{"compound": "RbBSe3", "space_group": "P21/c", "method": "r²SCAN", "cell volume per atom [Å³ per atom]": 28, "expt.": "volume = 26.77 Å³/atom (diffraction)"}
{"compound": "GaSb", "system": "elements: metals", "method": "r²SCAN+rVV10", "minimum anti-site pair energy [eV]": 1.40}
{"compound": "Hf4BN3", "space_group": "I4/mmm", "method": "r²SCAN+rVV10", "ΔEf [eV per atom]": -1.7}
{"compound": "KPrMo₂O₈", "space_group": "C2/c, No. 15", "method": "HSEsol", "volumetric mass density [g cm⁻³]": 4.98, "signed distance to the hull of all other phases (positive above) [meV atom⁻¹]": -23}
{"compound": "In₂SnTe(110)", "space_group": "P4̄m2, No. 115", "method": "r²SCAN", "γ_surf [J/m²]": 0.5}
{"compound": "Sc₅S₆(131)", "space_group": "C2/m, No. 12", "method": "r²SCAN", "workfunction [eV]": 3.1}
{"compound": "CuCdGaS₃(010)", "space_group": "Cm, No. 8", "system": "atoms: as cut, against: water", "method": "r²SCAN+rVV10", "semilocal ionization energy [eV]": 4.61, "electron affinity χ from a semilocal functional [eV]": 4.03}
{"compound": "FeO", "space_group": "C2/m, No. 12", "method": "HSE06", "net magnetic moment μ [Bohr magnetons per atom]": 0.0}
{"compound": "CaMg2Bi2", "space_group": "P-3m1", "method": "r²SCAN", "r2SCAN electronic dielectric constant": 10.77}
{"compound": "Hf5Zr3N2", "space_group": "Ibam", "method": "r²SCAN", "remark": "the magnetic order is undecided", "net magnetic moment μ [Bohr magnetons per atom]": 0.0}
{"compound": "Ta₂Nb₃C₄", "space_group": "C2/m, No. 12", "system": "interstitial P", "method": "r²SCAN", "interstitial phosphorus binding energy [eV]": -0.94, "volume change on inserting one P atom [Å³]": 15.6, "Δμ_tot of the cell upon incorporation of a single P atom [μ_B]": 0.00}
{"compound": "Mg₂Ge₃O₈(110)", "space_group": "P4₃32, No. 212", "method": "r²SCAN", "γ_surf [J/m²]": 1.5}
{"compound": "BaSn₃", "space_group": "P6₃/mmc, No. 194", "method": "r²SCAN", "ΔEf [eV per atom]": -0.5, "expt.": "formation enthalpy = -189 kJ/mol (relative to gray tin)"}
{"compound": "Mg₈Hg₃RuS₁₂", "space_group": "P1, No. 1", "method": "HSE06", "theoretical minimum direct energy gap [eV]": 1.95}
{"compound": "Ba₃Al₅", "space_group": "P6₃/mmc, No. 194", "method": "r²SCAN", "cell volume per atom [Å³ per atom]": 29}
{"compound": "hcp Hf(101̄2)", "space_group": "P6₃/mmc, No. 194", "method": "r²SCAN", "γ_surf [J/m²]": 2.1}